According to DFT-LDA, InBN2 (space group P-4m2) (at a pressure of 4.5 GPa) has a calculated direct gap Eg,dir of 0.849 eV.
According to r2SCAN meta-GGA, Ti4PN2S (space group P-6m2) has a crystallographic density Dx of 4.836 g/cc, an average nearest-neighbor distance of 2.218 angstrom, a unit-cell edge length a of 3.171 angstrom, a c-axis length of 11.14 angstrom and a ⟨d⟩ from the P site to its 6 NNs of 2.501 angstrom.
According to r2SCAN meta-GGA, ordered YHg0.75Zn0.25 (space group P4/mmm) (at a pressure of 8 GPa) has a near-Fermi-level density of states (DOS, window half-width ≈ 0.2 eV) of 0.774 states/eV per atom.
According to HSE06 hybrid DFT, V3Mo3Ge2 (space group R32) has a calculated bandgap of 0.00 eV.
At the r2SCAN+SOC level, Sn2Cu (space group I4/mcm) shows a near-Fermi-level density of states (DOS, window half-width ≈ 0.4 eV) of 0.381 states/eV per atom.
According to SCAN, Sn2Si3C4Ge (space group R3m) (at 6 GPa) has a near-Fermi-level density of states (DOS, window half-width ≈ 0.2 eV) of 0.102 states/eV per atom.
At the r2SCAN+rVV10 level, Ca5MgSe6 (space group Cm) shows a calculated bandgap of 3.43 eV.
According to HSE06 hybrid DFT, V5Ru (space group Cmmm) ((100) plane strained biaxially by -1.5%) (remark: without LO-TO splitting) has a maximum zone-center phonon frequency (no LO-TO splitting) of 336 cm^-1.
At the r2SCAN meta-GGA level, ordered Hf1.5Ti0.5Pd (space group P4mm) ((001) plane strained biaxially by -1.6%) (remark: without LO-TO splitting) shows a maximum zone-center phonon frequency (no LO-TO splitting) of 259 cm^-1.
According to r2SCAN+rVV10, W3SnSe4Te4 (space group Pmm2) has a lowest q = 0 optical phonon frequency ν_opt (minus sign if imaginary) of 19.99 cm^-1.
At the PET-MAD-S 1.6 (machine-learned potential) level, SrClI (space group P4/nmm) shows a formation energy per atom of -2.51 eV/atom.
According to rVV10, PtSnS2Te2 (space group P3m1) (remark: doubtful: it relaxed to a cell whose proportions differ from the given one's by over 8%; without LO-TO splitting) has a maximum zone-center phonon frequency (no LO-TO splitting) of 257 cm^-1.
According to DFT (PBEsol), Rb2LiAlF6 (space group P-3m1) has a mh* (harmonic average over directions) of 6.651 m₀, a Hill-averaged shear modulus GH of 8.93 GPa, a Hill Young's modulus EH of 23.92 GPa, a C11 of 49.28 GPa and a C12 of 17.64 GPa.
According to MACE-MPA-0 (machine-learned potential), LiHfPtIn (space group F-43m) has a Hill-averaged shear modulus GH of 65.48 GPa, a Hill Young's modulus EH of 170.1 GPa, a C11 of 189.4 GPa, a C12 of 116.4 GPa, a C44 of 96.75 GPa and a Poisson's ratio from the Hill-averaged bulk and shear moduli of 0.299.
At the DFT (PBEsol) level, MgHg2Se2Te (space group Cmc2_1) shows a bulk modulus of 45 GPa.
According to AM05+SOC, SrVF6 (space group R-3m) has a calculated bandgap of 0.00 eV.
According to vdW-DF3-opt2, BaAuSn3 (space group I4mm) has a volume of 28.6 Å3/atom. In experiments on it, the volume is 27.75 Å³/atom (293 K, diffraction).
According to DFT (PBEsol), MgSrAu2Zn2 (space group P-3m1) has a lowest q = 0 optical phonon frequency ν_opt (minus sign if imaginary) of 54.93 cm^-1, a phonon-induced electrical resistivity parallel to the basal plane at 300 K of 8.390 uOhm cm, a λ of 0.362 and an electron mean free path at 300 K of 11.34 nm.
At the SevenNet-l3i5 (machine-learned potential) level, Sr2ThLi2Se5 (space group C2/m) (remark: without LO-TO splitting) shows a maximum zone-center phonon frequency (no LO-TO splitting) of 335 cm^-1.
According to HSE12, 1T-VS2 (space group P-3m1) (+2.25% shear strain between [11-20] and [0001]) has a net spin moment of 0.33 μB/atom.
According to PET-MAD-S 1.6 (machine-learned potential), Sn2F3I (space group Cmcm) has a volume of 22.9 Å3/atom. Measurements on it find a volume of 22.97 Å³/atom (diffraction).
According to DFT (PBEsol), HfRu2Ga (space group Immm) has a volume of 14.9 Å3/atom.
At the r2SCAN meta-GGA level, HfMoP (space group P-62m) shows a crystallographic density Dx of 10.83 g/cc, an average nearest-neighbor distance of 2.568 angstrom, a unit-cell edge length a of 6.902 angstrom, a c-axis length of 3.405 angstrom and a ⟨d⟩ from the Mo site to its 12 NNs of 2.825 angstrom.
At the DFT-LDA level, AgCuHgPbSe4 (space group I-4) shows a calculated bandgap of 0.00 eV.
According to r2SCAN+SOC, GeSeS (space group P2/m) (remark: doubtful: it includes the strain energy of another functional's geometry) has a formation energy per atom of -0.20 eV/atom.
At the r2SCAN+SOC level, MgCd3S2Se2 (space group R3m) ((0001) plane strained biaxially by +1%) shows a strain energy of 1.742 meV per atom and an average in-plane normal stress (+ tensile, − compressive) of 1.313 GPa.
According to rVV10, Mo3S2SeTe3 (space group Cm) (at a pressure of 2 GPa) has a volume of 22.0 Å3/atom.
According to DFT (PBEsol), NiCuBi2 (space group P-3m1) has a C13 of 66.82 GPa, a C33 of 142.6 GPa, a C44 of 43.82 GPa, a Poisson's ratio from the Hill-averaged bulk and shear moduli of 0.325, a polycrystalline longitudinal sound velocity of 3.542 km s⁻¹ and a vt (polycrystal) of 1.804 km s⁻¹.
At the PET-OMat-S (machine-learned potential) level, NiAuSn2 (space group P-3m1) shows a formation energy per atom of -0.23 eV/atom.
According to HSE06 hybrid DFT, barium carbonate (space group R3m) has a unit-cell edge length a of 5.336 angstrom, a c-axis length of 9.289 angstrom, a crystallographic density Dx of 4.292 g/cc, an average nearest-neighbor distance of 1.576 angstrom, a distance from barium to the closest atom in its first coordination shell of 2.734 angstrom and a distance from Ba to its farthest first-shell neighbor of 2.872 angstrom. In experiments on BaCO3 (Pnma), the density is 4.3 g/cm³ (288 K).
At the HSE06 hybrid DFT level, Cd3Mg3S5Te (space group P3m1) shows a calculated direct gap Eg,dir of 1.069 eV.
At the DFT (PBEsol) level, IrPdO4 (space group Cmmm) shows a near-Fermi-level density of states (DOS, window half-width ≈ 0.4 eV) of 0.597 states/eV per atom, a spin polarisation near the Fermi level of 2.89 % and a largest on-site spin moment of 0.249 μB.